Computed values

At the r2SCAN+D3(BJ) level, S$_4$Te$_2$Zr$_3$ [P3m1, #156] (biaxial ε$_∥$ = -2%, (0001) plane) (remark: without LO-TO splitting) shows a top zone-centre optical mode of 344 cm⁻¹.
According to BEEF-vdW, AgAuCuSbSe$_4$ [I-4, #82] has an enthalpy of formation of -0.07 eV per atom.
According to BLYP, GeMg$_2$Se$_6$Si [R3, #146] has an alloy formation enthalpy from the R-3 parent compounds MgGeSe$_3$ and MgSiSe$_3$ of 1.891 meV/atom.
According to PBEsol, AsAuCa [P6$_3$mc, #186] has a compression modulus of 64 GPa.
According to optB88-vdW, NiTi [Pnma, #62] (remark: doubtful: the average over energy may be far from the value at the Fermi level itself, and can even change the other way) has a D(E) averaged from about 0.2 eV below to about 0.2 eV above E$_F$ of 0.998 states/eV per atom.
At the HISS+SOC level, Ge$_5$Si$_2$Sn [Cmm2, #35] shows a mean atomic volume of 23.1 Å^3/atom.
According to LDA, B6P [R-3m] (at 15 GPa) has a calculated VBM–CBM gap of 2.44 eV. Measurements on B6P (R-3m) at ambient pressure find a band gap of 3.3 eV (300 K, indirect).
According to r2SCAN, Ge$_2$Hf$_3$SiZr$_3$ [P-62m, #189] has a mass per unit volume of 9.223 g cm⁻³, an average distance from each atom to its closest neighbor of 2.774 Å, a unit-cell parameter a of 7.333 Å, a c lattice constant of 3.799 Å and an avg. distance from Hf to its 12 NNs of 3.035 Å.
According to MS-PBEl, C$_2$Cs [I4/mmm, #139] has a mean atomic volume of 33.0 Å^3/atom.
At the HSE06 level, ScAgAl [Amm2] (remark: doubtful: the cell's symmetry or starting geometry may have kept it from a lower structure) shows a D(E) averaged from about 0.4 eV below to about 0.4 eV above E$_F$ of 0.503 states/eV per atom and a highest Γ-point phonon frequency of the simulation cell of 305.5 cm⁻¹.
According to BEEF-vdW, Cu$_3$Hg$_2$ [C2/m, #12] has a mean atomic volume of 16.9 Å^3/atom.
According to BEEF-vdW, HfPtS$_8$Sn$_2$ [C2/m, #12] (biaxial ε$_∥$ = +1.5%, (100) plane) has a strain energy E$_s$ of 1.913 meV/atom and a mean in-plane stress (negative in compression) of 0.880 GPa.
At the PBEsol level, CGa$_2$Ti$_6$ [P4/mmm, #123] (uniaxially strained by -2% along [001]) shows a mean atomic volume of 14.6 Å^3/atom.
According to EAM (force field), MoPt$_3$ [I4/mmm, #139] (remark: without LO-TO splitting) has a top zone-centre optical mode of 176 cm⁻¹.
According to SCAN+rVV10, NbPtS$_3$Se [Pm, #6] has a D(E) averaged from about 0.4 eV below to about 0.4 eV above E$_F$ of 0.325 states/eV per atom.
According to HSE06, Na3TaSe4 [I-42m] (remark: doubtful) has a directional harmonic mean hole mass ⟨1/m$_h$*⟩⁻¹ of 3.032 m_e.
At the r2SCAN level, Ca2Pt3Au3Al4 [Cmmm] shows a mean atomic volume of 18.5 Å^3/atom.
According to PBEsol, Ni$_4$YbZn [F-43m, #216] has a Voigt–Reuss–Hill shear modulus of 66.37 GPa, an isotropic Young's modulus in the Voigt–Reuss–Hill (VRH) scheme of 173.8 GPa, a C$_{11}$ of 225.7 GPa, a C$_{12}$ of 115.1 GPa, a C$_{44}$ of 74.97 GPa and a largest on-site spin moment of 0.202 μB.
According to LDA, AgBiCl$_6$Cs$_2$ double perovskite [Fm-3m, #225] (biaxial ε$_∥$ = -0.8%, (001) plane) has a mean atomic volume of 28.4 Å^3/atom. In the lab, unstrained AgBiCl6Cs2 (Fm-3m) shows a volume of 31.43 Å³/atom (293 K, diffraction).
According to HSE12s, CTa$_2$Zr [C2/m, #12] has a mean atomic volume of 16.2 Å^3/atom.
At the PBEsol level, As$_8$Ni$_3$Pt [R-3, #148] shows an enthalpy of formation of -0.34 eV per atom.
At the HSE06 level, Al$_2$Fe$_3$Ga [P4/mmm, #123] (biaxial ε$_∥$ = -2.4%, (001) plane) shows a mean atomic volume of 12.5 Å^3/atom.
According to optB86b-vdW, Pb$_5$SSe$_4$ [R3m, #160] (remark: doubtful: it includes the strain energy of another functional's geometry) has an enthalpy of formation of -0.35 eV per atom.
According to HSE06, MgS$_2$Zn [P3m1, #156] (uniaxially strained by +2% along [1-100]) has a calculated direct gap E$_g$,dir of 3.570 eV.